When the PdCo3 (100) surface in Imm2 (3.9 Å thick layer) is calculated with PBEsol, the surface energy is 2.5 J/m².
We ran r2SCAN on the D023-Ga3Zr (100) surface (10.0 Å thick layer) (remark: doubtful: it includes the strain energy of another functional's geometry) and found that its surface energy is 1.4 J/m².
We ran LDA (VWN) on the (110) surface of L10 FePt in P4/mmm (11.4 Å film) and found that its density of states within about 0.2 eV of the Fermi level is 0.870 states/eV per atom and its largest spin moment on one atom is 3.050 μB.
We ran PBE on the B2NP (11-20) surface in P3m1 (5.8 Å thick layer) and found that its ionization potential is 5.3 eV.
When AlTh2 in I4/mcm is calculated with PET-MAD-S 1.6 (machine-learned potential) (remark: without LO-TO splitting), the top optical phonon is 265 cm⁻¹.
We ran PBE on Bi_Nb in WC-type NbN (doped with 25% bismuth) and found that its density of states within about 0.4 eV of the Fermi level is 0.378 states/eV per atom.
We ran PBE+D3(BJ) on an ultrathin sheet of SnTaS4 in P2/m (1L) and found that its energy of formation is -0.7 eV per atom.
When orthorhombic perovskite HfSrO3 in Pnma is calculated with RPBE, the computed band gap is 4.4 eV. Measurements on HfSrO3 (Pnma) find a band gap of 6.1 eV (film, spectroscopic ellipsometry).
When Sn2TiSe6 in P-3m1 is calculated with r²SCAN+rVV10, the computed widest gap near the Fermi level is 0.310 eV and the computed gap between filled and empty levels is 0.310 eV.
When Mg2Zn3O5 in Cm is calculated with PBEsol, the computed widest gap near the Fermi level is 1.494 eV and the computed gap between filled and empty levels is 1.494 eV. Experimentally, Zn0.6Mg0.4O (alloy, wurtzite, P63mc) has an optical gap of 4.35 eV (film, 298 K, direct-gap plot, excitonic edge, barrier layer, optical transmittance).
When NiAs-type NiTe in P63/mmc is calculated with PBEsol, the volume is 18 Å³ per atom. Experimentally, it has a volume of 18.15 Å³/atom (diffraction).
When neutral v_Cd (site 2 of 2) in Al8Cd2PtNi in P2/m (24-atom host supercell, chemical potentials taken from the elemental phases) is calculated with LDA (remark: doubtful: it includes the strain energy of another functional's geometry), the defect formation energy is 0.9 eV.
When TaP in I4_1md is calculated with PBEsol, the energy of formation is -1.0 eV per atom.
When neutral S_Se in ReMoS3Se in P3m1 (24-atom host supercell, chemical potentials taken from the elemental phases) is calculated with PBE+D3(BJ) (remark: doubtful: the reference from which the result counts may be unsound), the defect formation energy is -1.2 eV.
When MoWS4 in Cm is calculated with PET-OMAD-S+D3(BJ) (machine-learned potential), the volume is 16 Å³ per atom.
We ran r2SCAN on an ultrathin sheet of WNbTe4 in Cm (1L) and found that its work function is 5.0 eV.
We ran PBE+D3(BJ) on an ultrathin sheet of CdCl2-type NiI2 (3-layer-thick film) (remark: not the ground state) and found that its electron affinity is 5.0 eV.
When La_Mg (site 1 of 2) in ZnMgO2 in R3m (1 out of 8) is calculated with PBEsol, the computed widest gap near the Fermi level is 1.150 eV and the computed gap between filled and empty levels is 0.000 eV. As measured, Mg0.5Zn0.5O (alloy) has a band gap of 4.5 eV (film, metastable solid solution).
When ZnCdCa in Ima2 is calculated with PBE, the energy of formation is -0.3 eV per atom.
We ran PBE+D3 on the ZnCdSeTe (11-20) surface in R3m (4.4 Å thick layer) (remark: doubtful: it includes the strain energy of another functional's geometry) and found that its surface energy is 0.4 J/m².
We ran PET-MAD-S 1.6 (machine-learned potential) on TaKO3 in Amm2 and found that its volume is 13 Å³ per atom. Experiment gives TaKO3 (Pm-3m) a volume of 12.69 Å³/atom (298 K, diffraction).
When neutral v_As (site 5 of 6) in Zr2As3P in Pm (simulation box of 24 atoms) is calculated with PBE, the density of states within about 0.4 eV of the Fermi level is 0.313 states/eV per atom.
We ran vdW-DF on the fcc Ag (001) surface (6.1 Å thick layer) and found that its surface energy is 0.9 J/m². Measurements on Ag (Fm-3m) find a mean surface energy of 1.14 J/m².
We ran PBEsol on Sn2Co in I4/mcm and found that its lattice constant a is 6.273 Å and its lattice constant c is 5.409 Å. When it is measured, a = 6.361, c = 5.452 Å (C16 (CuAl2 type), X-ray diffraction).